Simulation summary

SevenNet-0 (machine-learned potential) predicts that Ni5Cu3 (R-3m) has an E_form of 0.02 eV atom⁻¹. r²SCAN gives CoPt3Ni3 (Imm2, orthorhombic) (with the lattice vectors of CoAu3Ni3) a N(E) within ~0.2 eV of E_F of 1.083 states/eV per atom, a spin polarization ratio near the Fermi energy of -69.31 % and a largest atomic spin magnetic moment of 2.198 μB. PET-OMat-S (machine-learned potential) predicts that YWN3 (R3c, rhombohedral) has a cell volume per atom of 12.4 Å^3/atom. rigid-ion Morse (force field) gives Sr3Ge2O7 (I4/mmm, tetragonal) a cell volume per atom of 12.4 Å^3/atom. GGA-PBEsol predicts that Ba4Cu2Au (P-1, triclinic) (P-1 atomic arrangement) has a cell volume per atom of 36.4 Å^3/atom. r2SCAN+rVV10 predicts that Sc2PdSi2 (C2/m, monoclinic) (uniaxial strain ε = +2.4% along [001]) (remark: doubtful: the average over energy may be far from the value at the Fermi level itself, and can even change the other way) has a N(E) within ~0.2 eV of E_F of 0.683 states/eV per atom. DFT-LDA predicts that RhCuPt3 (I4mm, tetragonal) has a N(E) within ~0.2 eV of E_F of 0.744 states/eV per atom. GGA-PBEsol predicts that vanadium(II) selenide (P63/mmc, hexagonal) (remark: not the ground state) has a cell volume per atom of 16.6 Å^3/atom. In the lab, it shows a volume of 16.59 Å³/atom (diffraction). HSE predicts that PdTl6 (P4/mmm, tetragonal) has a cell volume per atom of 28.0 Å^3/atom. PBEsol+SOC gives MgZnCu2N (P4/mmm, tetragonal) a N(E) within ~0.4 eV of E_F of 0.341 states/eV per atom. r²SCAN gives FeIr8 (I4/mmm) a magnetization M of 0.22 Bohr magnetons per atom. TM gives GaAl4P4As (R3m, rhombohedral) a hole effective mass (harmonic mean over directions) of 0.360 mₑ and a median optical transition energy of 4.726 eV. r²SCAN predicts that Hg3Zn2Se5 (Cm, monoclinic) has a cell volume per atom of 26.6 Å^3/atom. r²SCAN gives Pb2MgSe3 (Immm, orthorhombic) (+3% biaxial strain in (001), no Poisson relaxation) a hole effective mass (harmonic mean over directions) of 0.238 mₑ, an E_strained − E_unstrained of 17.22 meV/atom and a ⟨σ_∥⟩ (tension positive) of 3.276 GPa. r²SCAN gives δ-AuSn (P63/mmc, hexagonal) a unit cell dimension a of 4.357 angstrom, a c-axis length of 5.595 angstrom, a mass density of 11.39 g/cm^3 and an average nearest-neighbor distance ⟨d_NN⟩ of 2.838 angstrom. When AuSn (P63/mmc) is measured, a = 4.323, c = 5.517 Å (δ) and the density is 11.6 g/cm³ (NiAs type). HSE gives Ta4SnC2Se (P-6m2, hexagonal) a computed band gap of 0.00 eV. r²SCAN predicts that MnSe (Cmcm) (on the lattice of TiSe) has an average nearest-neighbor distance ⟨d_NN⟩ of 2.603 angstrom and a ⟨d_NN⟩ (Mn site, 8-fold coordination) of 2.764 angstrom. r2SCAN-L predicts that CuSbSe (Pmn21, orthorhombic) has a N(E) within ~0.2 eV of E_F of 0.350 states/eV per atom. PET-OMAD-S (machine-learned potential) gives Mg2PbHg9S6Te6 (Cm, monoclinic) a G_VRH of 9.78 GPa, a VRH-averaged elastic modulus E of 27.25 GPa, an isotropic Poisson ratio (VRH) of 0.393, a longitudinal sound velocity v_l (polycrystalline) of 2.833 km/s, a speed of sound (shear waves, polycrystal) of 1.188 km/s and an elastic-constant Debye temperature T_D of 128.5 K. optB86b-vdW gives HfMnCoPt (Pmmm) (-1% biaxial strain in the (001) plane) a N(E) within ~0.2 eV of E_F of 0.630 states/eV per atom, an average electron speed at the Fermi level of 3.693 10⁵ m/s, a spin polarization ratio near the Fermi energy of -65.32 % and a largest atomic spin magnetic moment of 3.031 μB. mTASK gives C32H16O6 (P21/c, monoclinic) (under 2 GPa) a computed E_g (direct) of 1.175 eV. BLYP predicts that YNbIr2Sb2 (Pmn21, orthorhombic) has a hole effective mass (harmonic mean over directions) of 0.552 mₑ. r2SCAN+D3(BJ) predicts that C12H11Cl3CoN6 (P-1) (at 0.5 GPa) has a largest atomic spin magnetic moment of 2.466 μB. HSE gives B4NP2Sb (Pm) (remark: doubtful: it includes the strain energy of another functional's geometry) an E_form of 0.15 eV atom⁻¹. r²SCAN gives K2NiF4-type dicalcium germanate a cell volume per atom of 11.7 Å^3/atom. Measurements on Ca2GeO4 (Pnma) find a volume of 14.46 Å³/atom (295 K, diffraction). HSE predicts that CdHfN2 (I41/amd, tetragonal) (with the lattice vectors of ZnHfN2) has a computed E_g (direct) of 3.444 eV and a median optical transition energy of 7.028 eV. GGA-PBEsol predicts that Hf3Ta3Si4 (Amm2) (-1% uniaxial strain along [100]) has a N(E) within ~0.2 eV of E_F of 0.304 states/eV per atom, an E_strained − E_unstrained of 1.053 meV/atom and a longitudinal stress in uniaxial tension (+) or compression (−) of -1.908 GPa. HSE06+BSE gives fluorite-type tin(IV) oxide a n(589 nm) with excitonic effects of 2.323. In the lab, SnO2 (rutile, P42/mnm) shows a refractive index of 2 (approximate). r²SCAN predicts that LiLu2RuO6 (C2/m, monoclinic) (with the lattice vectors of LiLa2RuO6) has a magnetization M of 0.30 Bohr magnetons per atom. rev-vdW-DF2 gives CaMgPF (P4/nmm, tetragonal) an electron band mass of 0.40 mₑ. DFT-LDA predicts that β-dialuminium titanium pentaoxide has a cell volume per atom of 9.9 Å^3/atom. TM gives octahydridosilsesquioxane (Si2O3H2) an onset energy of strong light absorption (abs. coeff. 10/μm) of 7.151 eV, a R at 589 nm of 5.184 %, an index of refraction at 589 nm of 1.590, an imaginary part of the refractive index at 589 nm of 0.000, an index of refraction at 193 nm of 1.890 and an imaginary part of the refractive index at 193 nm of 0.001.